With PET-MAD-S 1.6 (machine-learned potential), we obtain for NaSrP (space group P-62m) (remark: without LO-TO splitting) a highest Γ-point phonon frequency of 254 cm-1.
Calculations on InGa<sub>2</sub>AlSb<sub>4</sub> (space group R3m) with MACE-MPA-0 (machine-learned potential) (remark: without LO-TO splitting) yield a highest Γ-point phonon frequency of 287 cm-1.
With PET-OMat-S (machine-learned potential), we obtain for Hf<sub>3</sub>Nb<sub>3</sub>C<sub>2</sub>N<sub>4</sub> (space group C2/m) (remark: without LO-TO splitting) a highest Γ-point phonon frequency of 626 cm-1.
With SevenNet-l3i5+D3(BJ) (machine-learned potential), we obtain for ScCu<sub>2</sub>GaO<sub>4</sub> (space group P-3m1) (remark: without LO-TO splitting) a highest Γ-point phonon frequency of 748 cm-1.
With PBE, we obtain for FeRu (space group P4/mmm) (-0.5% uniaxial strain along [100]) (remark: doubtful; without LO-TO splitting) a highest Γ-point phonon frequency of 155 cm-1.
Calculations on CdHg<sub>2</sub>Te<sub>3</sub> (space group P3m1) with SevenNet-0+D3(BJ) (machine-learned potential) (remark: without LO-TO splitting) yield a highest Γ-point phonon frequency of 147 cm-1.
With PET-OMat-S (machine-learned potential), we obtain for fluorite-type barium fluoride (remark: without LO-TO splitting) a highest Γ-point phonon frequency of 236 cm-1. In experiments on it, the highest zone-centre phonon is 240.9 cm⁻¹ (fluorite, single crystal, 300 K, Raman spectroscopy).
With MACE-MPA-0 (machine-learned potential), we obtain for a sheet of WMoS4 (remark: without LO-TO splitting) a highest Γ-point phonon frequency of 443 cm-1.
With MACE-MPA-0 (machine-learned potential), we obtain for Zn<sub>2</sub>STe (space group R3m) (under uniaxial strain of +2.25% in the [0001] direction, other dimensions fixed) (remark: without LO-TO splitting) a highest Γ-point phonon frequency of 243 cm-1.
Calculations on Mn2SSe (space group R-3m) with PBEsol (remark: without LO-TO splitting) yield a highest Γ-point phonon frequency of 255 cm-1.
Calculations on orthorhombic GeS (space group Pnma) (+2.4% biaxial strain in the (100) plane) with LDA (remark: without LO-TO splitting) yield a highest Γ-point phonon frequency of 313 cm-1.
Calculations on PtCuAl4 (space group P4/mmm) with SevenNet-l3i5 (machine-learned potential) (remark: without LO-TO splitting) yield a highest Γ-point phonon frequency of 343 cm-1.
With r2SCAN, we obtain for LaZnSbSe (space group P4/nmm) (remark: without LO-TO splitting) a highest Γ-point phonon frequency of 185 cm-1.
With SevenNet-0 (machine-learned potential), we obtain for Sr<sub>2</sub>PbRuO<sub>6</sub> (space group P4/mmm) (remark: without LO-TO splitting) a highest Γ-point phonon frequency of 662 cm-1.
With PET-OMAD-S (machine-learned potential), we obtain for TaNb<sub>3</sub>As<sub>2</sub>N<sub>2</sub> (space group Cm) (remark: without LO-TO splitting) a highest Γ-point phonon frequency of 508 cm-1.
Calculations on Ru2CoPtAl4 (space group Cmmm) with MACE-MPA-0 (machine-learned potential) (remark: without LO-TO splitting) yield a highest Γ-point phonon frequency of 374 cm-1.
Calculations on AgInAsCl (space group P3m1) (under biaxial strain of +2% in the (0001) plane, other dimensions fixed) with LDA (remark: without LO-TO splitting) yield a highest Γ-point phonon frequency of 230 cm-1.
With PBEsol, we obtain for SnSiC<sub>2</sub> (space group P3m1) (remark: without LO-TO splitting) a highest Γ-point phonon frequency of 794 cm-1.
With MACE-MPA-0 (machine-learned potential), we obtain for Zn<sub>2</sub>SbBr (space group R-3m) (remark: without LO-TO splitting) a highest Γ-point phonon frequency of 134 cm-1.
With r2SCAN, we obtain for Cu3Au-type TiPt<sub>3</sub> (remark: without LO-TO splitting) a highest Γ-point phonon frequency of 173 cm-1.
Calculations on Si2CGe (space group P-4m2) (+2% biaxial strain in the (001) plane, other dimensions held) with GFN1-xTB (tight binding) (remark: without LO-TO splitting) yield a highest Γ-point phonon frequency of 462 cm-1.
Calculations on Ba<sub>2</sub>ZrTiO<sub>6</sub> (space group Amm2) with rigid-ion Morse (force field) (remark: doubtful; without LO-TO splitting) yield a highest Γ-point phonon frequency of 880 cm-1.
With rigid-ion Morse (force field), we obtain for ferroelectric orthorhombic zirconia (under biaxial strain of +1% in the (001) plane, other dimensions fixed) (remark: without LO-TO splitting) a highest Γ-point phonon frequency of 867 cm-1. As measured, unstrained ZrO2 (monoclinic, P21/c) has a highest zone-centre phonon of 753 cm⁻¹ (powder, Raman spectroscopy).
Calculations on Ti<sub>2</sub>CN (space group P4/mmm) with r2SCAN (remark: without LO-TO splitting) yield a highest Γ-point phonon frequency of 609 cm-1.